Computed values

NiPtCoCu [No. 47], (100) plane strained biaxially by +0.75%
functional: PBE
remark: doubtful: it includes the strain energy of another functional's geometry
energy relative to the unstrained cell: -7.121 meV/atom

Pd2KAs2 [No. 123]
functional: PET-OMat-S (machine-learned potential)
energy of formation: -0.4 eV per atom

ordered MoSe1.75Te0.25 [No. 8], ε_[001] = -1%, uniaxial
functional: r²SCAN+D3(BJ)
remark: doubtful
mean electron mass: 0.59 electron masses

Sn4GeS3Te2 [R3m]
functional: r2SCAN
remark: doubtful: the gap is so narrow that the bands may be crossed or inverted
calculated smallest direct gap: 0.330 eV

rutile SnO2 [No. 136], (001) biaxial strain, ε∥ = +3%, ε⊥ = 0
functional: PBEsol
remark: without LO-TO splitting
top optical phonon: 664 cm⁻¹
experiment: unstrained SnO2 (rutile, P42/mnm): highest zone-centre phonon 779.5 cm⁻¹ (powder, 80 K, Raman spectroscopy)

V2W5N7 [Amm2], +3% shear strain between [010] and [001]
functional: r2SCAN
calculated band gap: 0.0 eV

InBiO2S [No. 107]
functional: LDA
energy of formation: -1.2 eV per atom

Ni3Co [No. 139], ε_[001] = +2%, uniaxial
functional: PBEsol
mean transverse strain: -0.677 %

NaCl-type AgCl, (110) plane strained biaxially by -1.5%
functional: MACE-MPA-0 (machine-learned potential)
volume: 22 Å³ per atom
experiment: unstrained AgCl (Fm-3m): volume 21.33 Å³/atom (diffraction)

cubic SbNa3 [No. 225]
functional: r2SCAN
hole mass (harmonic mean over directions): 0.286 m_e

Co3Cu3W2 [No. 38]
functional: PET-OMat-S (machine-learned potential)
energy of formation: 0.2 eV per atom

GaIn2AsSb2 [No. 156], +2% strain along the [1-100] axis, no transverse cell relaxation
functional: PET-OMat-S (machine-learned potential)
energy relative to the unstrained cell: 2.892 meV/atom
uniaxial stress, positive in tension: 1.424 GPa

Al12Mo2NbTa [No. 47], (001) biaxial strain, ε∥ = +3%, ε⊥ = 0
functional: r2SCAN
density of states within about 0.4 eV of the Fermi level: 0.380 states/eV per atom
energy relative to the unstrained cell: 28.81 meV/atom
mean in-plane stress, positive in tension: 9.421 GPa

SnAl2Mg3O8 [No. 8]
functional: r2SCAN
mean electron mass: 0.37 electron masses

BiSrO2I [No. 63], ε_[100] = -1.5%, uniaxial
functional: r2SCAN
calculated band gap: 3.3 eV

Sn7Si5 [No. 156], (0001) plane strained biaxially by -3%
functional: PBE
calculated band gap: 0.0 eV

HfGe2SiO8 [No. 143], (0001) plane strained biaxially by +2.4%
functional: PBEsol
volume: 19 Å³ per atom

ZnLiN [No. 131]
functional: LDA
calculated band gap: 0.3 eV
experiment: ZnLiN (F-43m): band gap 1.91 eV (at an unstated temperature)

NiIrMn2 [No. 12]
functional: r²SCAN+rVV10
calculated band gap: 0.0 eV

hexagonal close-packed Ag
functional: PBEsol
lattice constant a: 2.852 Å
lattice constant c: 4.740 Å
density: 10.73 g/cm³
mean distance to the nearest neighbour: 2.852 Å
experiment: a = 2.93, c = 4.79 Å (diffraction); Ag (cubic close-packed, Fm-3m): density 10.5 g/cm³

Al2NP [P3m1], -4.5% biaxial strain in the (0001) plane, other dimensions held
functional: PBE
energy relative to the unstrained cell: 53.76 meV/atom
mean in-plane stress, positive in tension: -13.81 GPa

HgZnSeTe [No. 25], (001) plane strained biaxially by +4.5%
functional: PBE
energy relative to the unstrained cell: 16.82 meV/atom
mean in-plane stress, positive in tension: 1.960 GPa

Zr2SnSrO6 [No. 123]
functional: PBEsol
energy of formation: -2.9 eV per atom

CrTa2Si6 [No. 21]
functional: r2SCAN
density of states within about 0.2 eV of the Fermi level: 0.374 states/eV per atom

HfSi4C5 [R3m]
functional: PBEsol
remark: doubtful: it includes the strain energy of another functional's geometry
energy of formation: -0.1 eV per atom

ZnMgGe2O6 [No. 146]
functional: PW91
remark: doubtful: it includes the strain energy of another functional's geometry
energy of formation: -1.9 eV per atom

NbVO4 [No. 44]
functional: LDA
net moment: 0.3 μB per atom

GdRb3B2O6 [No. 58]
functional: PBE+U
lattice constant a: 7.217 Å
lattice constant b: 9.607 Å
lattice constant c: 5.719 Å

Si5C [No. 156]
functional: LDA
density of states within about 0.2 eV of the Fermi level: 0.132 states/eV per atom

VTiBa2S6 [No. 164]
functional: PBEsol
volume: 21 Å³ per atom

GaSbSe3, isolated sheet
functional: MS2
remark: doubtful
electron affinity: 4.4 eV

TiSc2SrO6 [No. 155]
functional: PBEsol
lowest optical phonon at the zone centre (negative if imaginary): -292.3 cm⁻¹